{"formula": "Mo-W-Rh compound MoW3Rh8", "sg": "Pm", "xc": "MACE-MPA-0 (machine-learned potential)", "total energy with respect to the Cm-ordered phase [meV/atom]": 0.025}
{"formula": "RuCo2Ni", "sg": "Cm", "case": "+4.5% biaxial strain in the (010) plane, other dimensions held", "xc": "PBEsol", "average nearest-neighbor distance ⟨d_NN⟩ [Å]": 2.509, "shortest Co nearest-neighbour distance [Å]": 2.509, "longest Co–X distance (X = first-shell neighbor) [Å]": 2.638}
{"formula": "CuSe (copper selenide)", "sg": "I4/m", "xc": "r2SCAN", "atomic volume [Å3/atom]": 20.7, "measured": "CuSe (P63/mmc): volume = 19.31 Å³/atom (diffraction)"}
{"formula": "Ir3Ge", "sg": "Pm-3m", "xc": "HSE06", "bulk modulus B [GPa]": 313}
{"formula": "NaUO4 (sodium uranium oxide)", "sg": "R-3m", "case": "+3.6% (0001) biaxial strain", "xc": "HSE06", "atomic volume [Å3/atom]": 13.9, "measured": "unstrained NaUO4 (R-3m): volume = 13.28 Å³/atom (diffraction)"}
{"formula": "SiO2", "sg": "P2_12_12_1", "case": "+2% (010) biaxial strain", "xc": "TPSSh", "computed E_g (direct) [eV]": 7.016, "measured": "unstrained SiO2 (P42/mnm): optical gap = 8.75 eV (single crystal, 290 K, optical absorption threshold)"}
{"formula": "MgMn2C", "sg": "R3m", "xc": "SevenNet-0 (machine-learned potential)", "bulk modulus B [GPa]": 175}
{"formula": "Rh2Al3", "sg": "P-3m1", "xc": "r2SCAN", "enthalpy of formation [eV/atom]": -0.89}
{"formula": "Ti-V-Al compound TiVAl", "sg": "I4mm", "xc": "PBEsol+SOC", "magnetic moment [μB per atom]": 0.18}
{"formula": "InSiO3", "sg": "P-31m", "case": "-3% uniaxial strain along [1-100], other dimensions held", "xc": "TPSSh", "computed energy band gap [eV]": 3.22}
{"formula": "Ta-Nb compound Ta5Nb", "sg": "P-3m1", "case": "uniaxial [0001] strain of +1.5%, laterally clamped", "xc": "r2SCAN", "average nearest-neighbor distance ⟨d_NN⟩ [Å]": 2.859, "shortest Nb nearest-neighbour distance [Å]": 2.861, "longest Nb–X distance (X = first-shell neighbor) [Å]": 2.900}
{"formula": "WN (tungsten nitride)", "sg": "Pnma", "xc": "r2SCAN", "elastic-constant Debye temperature T_D [K]": 566.2}